ordered Ga0.5Al0.5N (space group P3m1, No. 156), fixed InAlN2 cell; GGA-PBEsol; lowest optical-branch frequency at the BZ center (negative for an imaginary mode): 180.7 cm⁻¹; average high-frequency dielectric constant: 5.977; long-wavelength index of refraction (isotropic average): 2.445 [expt.: Ga0.5Al0.5N (alloy, P63mc): electronic permittivity 4.4 (film, in the basal plane, infrared ellipsometry)]
Bi1 Li1 O2 (space group R-3m, No. 166); GGA-PBE (remark: without LO-TO splitting); ω_max(Γ): 406 cm⁻¹
ordered Hf0.5Zr1.5Cu (space group P2/m, No. 10); GGA-PBEsol; theoretical E_gap: 0.00 eV
SrAl2SnO6 (space group P4/mmm); r²SCAN; E_f: -2.54 eV atom⁻¹
K1 O4 Te1 V1 (space group P6_3, No. 173); r²SCAN; magnetic moment per atom: 0.28 μB/atom
ordered Hf0.5Zr0.5N (space group P-6m2, No. 187), (0001) in-plane biaxial strain of +0.8%; LDA; a-axis length: 3.147 Å; unit cell dimension c: 5.359 Å; D_calc: 10.76 g/cc; avg. NN distance rNN: 2.252 Å; shortest bond length from Zr to its first coordination sphere: 2.269 Å; d_max from Zr to its first coordination shell: 2.269 Å
ordered GeS0.25Se0.5Te0.25 (space group Cm, No. 8); GGA-PBEsol; E_f: -0.20 eV atom⁻¹
TiMoRu3Co3 (space group P4mm), at 4 GPa; GGA-PBEsol; density of states N(E) averaged over approximately EF ± 0.2 eV: 1.116 states/eV per atom
Ge1 Sb2 Se2 Te2 (space group R3m, No. 160); PET-MAD-S 1.6 (machine-learned potential); lowest optical-branch frequency at the BZ center (negative for an imaginary mode): -31.95 cm⁻¹
Ba1 Pt1 Si3 (space group I4mm, No. 107), under uniaxial strain of -0.5% in the [001] direction; RPBE; density of states N(E) averaged over approximately EF ± 0.2 eV: 0.364 states/eV per atom; E_strained − E_unstrained: 0.197 meV/atom; axial stress under uniaxial loading (tensile positive): -0.540 GPa
Pd2TeSe3 (space group P21), -0.5% uniaxial strain along [001]; GGA-PBE; density of states N(E) averaged over approximately EF ± 0.4 eV: 0.564 states/eV per atom
O6 Pb1 Sr1 Ti2 (space group Fm-3m, No. 225); GGA-PBEsol; bulk modulus K: 189 GPa
In1 N3 Sc2 (space group I4/mmm, No. 139), -1.5% biaxial strain in (001), no Poisson relaxation; GGA-PBE; E_strained − E_unstrained: 8.294 meV/atom; ⟨σ∥⟩ (tension positive): -7.351 GPa
TiCrCSi (space group R3m); PET-OMat-S (machine-learned potential); cell volume per atom: 11.9 Å³ per atom
Se4 Ta1 W1 (space group C2/m, No. 12), under uniaxial strain of +3% in the [001] direction; PBE+D3(BJ); E_strained − E_unstrained: 8.678 meV/atom; axial stress under uniaxial loading (tensile positive): 4.650 GPa
Ag1 La1 O3 (space group R-3c, No. 167), initial space group R-3c; SevenNet-l3i5 (machine-learned potential); lowest optical-branch frequency at the BZ center (negative for an imaginary mode): -68.41 cm⁻¹